Computed values

Formula & Space group & System & Functional & Remark & Result & measured \\
\hline
AlSb (aluminium antimonide) & F$\bar{4}$3m & - & DFT-PBE & doubtful & static dielectric constant 13.4 & static permittivity = 12.04 \\
zircon-type lutetium(III) phosphate & I4$_{1}$/amd & - & DFT-PBEsol & - & volume 11.5 Å³ per atom & volume = 11.40 Å³/atom (diffraction) \\
trigonal elemental selenium & - & - & DFT (LDA) & - & calculated band gap 0.37 eV & band gap = 1.89 eV (300 K) \\
MnCo$_{2}$ & P$\bar{3}$m1 & at p = 7.5 GPa & PET-OMAD-S (machine-learned potential) & - & lowest optical phonon at the zone centre (negative if imaginary) 142.7 cm⁻¹ & - \\
Cu$_{2}$GaAlO$_{4}$ & P$\bar{3}$m1 & - & SevenNet-0 (machine-learned potential) & - & shear modulus (Hill average) 56.79 GPa; Young's modulus (Hill average) 152.8 GPa; elastic constant C11 237.3 GPa; elastic constant C12 86.61 GPa; elastic constant C13 103.2 GPa; elastic constant C33 507.8 GPa & - \\
Sn$_{5}$C$_{7}$Si$_{4}$ & P3m1 & - & rSCAN & - & density of states within about 0.4 eV of the Fermi level 0.238 states/eV per atom & - \\
Ca2AsF & P-3m1 & - & DFT-r2SCAN & - & volume 23.8 Å³ per atom & - \\
LaAg & Pm$\bar{3}$m & in the unit cell of LaHg & PET-MAD-S 1.6 (machine-learned potential) & - & shear modulus (Hill average) 8.47 GPa; Young's modulus (Hill average) 23.63 GPa; elastic constant C11 43.43 GPa; elastic constant C12 34.96 GPa; elastic constant C44 13.42 GPa; Poisson's ratio (Hill average) 0.396 & unstrained LaAg (Pm-3m): C11 = 60.3 GPa (270 K, elastic constant measurement), C12 = 43.2 GPa (270 K, elastic constant measurement), C44 = 20.9 GPa (270 K, elastic constant measurement) \\
PbFeO$_{2}$ & P4/mmm & - & revPBE & - & net magnetic moment 0.79 μB per atom & - \\
YIn$_{4}$N$_{5}$ & I4/m & - & HSE06@PBE & - & calculated smallest direct gap 1.707 eV & - \\
D019 Ti$_{3}$Ga & P6$_{3}$/mmc & - & DFT-PBEsol & - & volume 15.7 Å³ per atom & volume = 16.54 Å³/atom (diffraction) \\
Mg2Cd2SSeTe2 & Pmm2 & -1% biaxial strain in the (001) plane & DFT-PBEsol & - & calculated band gap 1.02 eV & - \\
YBiSbO$_{4}$Br & I4/mmm & +1.5% biaxial strain parallel to (001) & DFT-PBEsol & without LO-TO splitting & highest zone-center phonon frequency 541 cm⁻¹ & - \\
TiWO$_{5}$ & I4mm & - & CHGNet 0.3.0 (machine-learned potential) & - & volume 17.7 Å³ per atom & - \\
KSbSe$_{2}$ & P2/c & -3% biaxial strain parallel to (100) & DFT-PBE & - & longest distance from Sb to its first shell of neighbours 2.920 Å; strain normal to the (100) plane 2.304 % & - \\
TiGaSb & Fdd2 & (010) biaxial strain, ε$_{∥}$ = +2.4%, ε$_{⊥}$ = 0 & DFT (LDA) & - & density of states within about 0.2 eV of the Fermi level 0.379 states/eV per atom; energy relative to the unstrained cell 13.62 meV/atom; mean in-plane stress, positive in tension 4.853 GPa & - \\
ZrTi3O8 & P2 & -1.6% uniaxial strain along [001] & MACE-MPA-0 (machine-learned potential) & - & volume 11.1 Å³ per atom & - \\
TaMoNbWN$_{4}$ & Pmm2 & [100], [010] shear strain component = +4.5% & DFT-r2SCAN & - & mean distance to the nearest neighbour 2.164 Å; shortest distance from Nb to its first shell of neighbours 2.185 Å; longest distance from Nb to its first shell of neighbours 2.269 Å & - \\
HfPtS$_{4}$ & P2/m & - & PET-OMat-S+D3(BJ) (machine-learned potential) & - & shear modulus (Hill average) 25.66 GPa; Young's modulus (Hill average) 64.43 GPa; Poisson's ratio (Hill average) 0.256 & - \\
CaSn3O4 & - & sheet & HSE06@PBE & - & calculated smallest direct gap 2.605 eV & - \\
In$_{2}$YAlN$_{4}$ & P3m1 & - & DFT-PBE & - & volume 15.3 Å³ per atom & - \\
TaTi$_{5}$C$_{4}$Si$_{2}$ & P$\bar{3}$m1 & [1$\bar{1}$00], [11$\bar{2}$0] shear strain component = +2.25% & DFT (LDA) & - & mean distance to the nearest neighbour 2.176 Å; shortest distance from Ta to its first shell of neighbours 2.187 Å; longest distance from Ta to its first shell of neighbours 2.204 Å & - \\
RhNi$_{2}$Al$_{6}$ & C2/m & at p = 15 GPa & DFT-PBE & - & lattice constant a 7.795 Å; lattice constant b 5.703 Å; lattice constant c 6.319 Å; density 4.903 g/cm³; mean distance to the nearest neighbour 2.380 Å; mean distance from the Ni site to its 10 nearest neighbours 2.449 Å & - \\
Au2Ga2S3Te & - & sheet & DFT-PBE & - & work function 5.41 eV & - \\